Formula & Space group & Case & Theory & Remark & Result & measured \\
\hline
Ca3BN3 & P4/mmm & - & DFT (LDA) & - & volume 14 Å³ per atom & volume = 14.78 Å³/atom (diffraction) \\
TaRuN & P4/nmm & - & DFT-PBEsol & - & elastic constant C33 467.3 GPa; elastic constant C44 145.4 GPa; Drude plasma energy (mean over directions) 5.333 eV; Drude plasma energy (in the basal plane) 6.306 eV; Drude plasma energy (along c) 2.406 eV; resistivity times mean free path, ρλ (mean over directions) 8.787 10⁻¹⁶ Ω m² & - \\
Ru$_4$NiPd$_3$Si$_4$ & I$\bar{4}$2m & - & DFT-r2SCAN & doubtful & volume 14 Å³ per atom & - \\
Rb$_2$KTlI$_4$ & P2/m & [100] axis strained uniaxially by +1.2% & DFT-r2SCAN & - & lattice constant a 8.968 Å; lattice constant b 5.100 Å; lattice constant c 8.815 Å; density 4.026 g/cm³; mean distance to the nearest neighbour 3.593 Å; shortest distance from Tl to its first shell of neighbours 3.564 Å & - \\
Na$_4$BaAs$_2$ & R$\bar{3}$m & - & DFT-PBEsol & - & volume 26 Å³ per atom & - \\
MoNi & P4/mmm & constrained to the MoIr lattice & DFT-HSE06 & doubtful: the cells may be in different spin or electronic states, so their differences needn't come from the stated change & lowest optical phonon at the zone centre (negative if imaginary) 144.4 cm⁻¹ & - \\
Ag$_2$Al$_5$ & C2/m & - & DFT-r2SCAN & - & volume 17 Å³ per atom & - \\
TaRh$_2$Zn & Pmmm & - & rev-vdW-DF2 & doubtful: it includes the strain energy of another functional's geometry & energy of formation -0.5 eV per atom & - \\
MoAu & Pmmn & - & PBEsol+DMFT & - & largest lasting moment of a d shell in the paramagnet 0.102 μB; largest instantaneous moment of a d shell 1.769 μB; mass enhancement of the quasiparticles 1.116 & - \\
Ta2Mn & P21/m & - & DFT-r2SCAN & - & volume 16 Å³ per atom & - \\
CsK3Te2 & P-4m2 & - & DFT-r2SCAN & without LO-TO splitting & top optical phonon 123 cm⁻¹ & - \\
1T-TaS2 & P-3m1 & +1.2% biaxial strain in the (0001) plane & DFT (LDA) & - & calculated band gap 0.0 eV & - \\
Zr$_3$TaN & Pm$\bar{3}$m & - & DFT (LDA) & - & volume 17 Å³ per atom & - \\
CaAgPO$_4$ & I$\bar{4}$ & - & DFT-PBEsol & - & lowest optical phonon at the zone centre (negative if imaginary) 64.30 cm⁻¹; mean electronic relative permittivity 2.854; long-wavelength refractive index (mean over directions) 1.690; birefringence (extraordinary less ordinary index) -0.015 & - \\
YZrN2 & R-3m & - & DFT-PBEsol & without LO-TO splitting & top optical phonon 546 cm⁻¹ & - \\
Cs$_2$AgBiCl$_6$ double perovskite & - & under biaxial strain of -1.6% in the (001) plane & DFT-r2SCAN & - & volume 31 Å³ per atom & unstrained Cs2AgBiCl6 (Fm-3m): volume = 31.43 Å³/atom (293 K, diffraction) \\
YAu$_2$Sn & I4/mmm & - & DFT-r2SCAN & - & resistivity times mean free path, ρλ (in the basal plane) 11.86 10⁻¹⁶ Ω m²; resistivity times mean free path, ρλ (along c) 11.93 10⁻¹⁶ Ω m² & - \\
Pb$_5$CdS$_6$ & P$\bar{3}$m1 & - & DFT-PBEsol & - & lowest optical phonon at the zone centre (negative if imaginary) 30.39 cm⁻¹ & - \\
In4AlP5 & Imm2 & - & DFT-r2SCAN & - & hole mass (harmonic mean over directions) 0.236 m_e; highest zone-centre vibration of the computed cell 417.0 cm⁻¹ & - \\
Cd2SnPbGe2P2As2 & P1 & -0.8% biaxial strain in the (100) plane & DFT-HSE06 & - & volume 24 Å³ per atom & - \\
tetragonal SiS$_2$ & I$\bar{4}$2d & under biaxial strain of +0.8% in the (001) plane & DFT-PBEsol & - & volume 22 Å³ per atom & unstrained SiS2 (I-42d): volume = 21.34 Å³/atom (diffraction) \\
Hf$_2$Ge & I4/mcm & - & OFR2 & - & density of states within about 0.2 eV of the Fermi level 0.396 states/eV per atom & - \\
ScAu$_2$Ga$_4$ & R$\bar{3}$m & - & SevenNet-0 (machine-learned potential) & doubtful: it relaxed to a cell whose proportions differ from the given one's by over 8%; without LO-TO splitting & top optical phonon 173 cm⁻¹ & - \\
TiNb$_2$Mn$_3$ & P4/mmm & [100] axis strained uniaxially by +1% & DFT-r2SCAN & - & lattice constant c 9.040 Å; density 7.915 g/cm³; mean distance to the nearest neighbour 2.619 Å; shortest distance from Mn to its first shell of neighbours 2.612 Å; longest distance from Mn to its first shell of neighbours 2.645 Å; mean transverse strain -0.203 % & - \\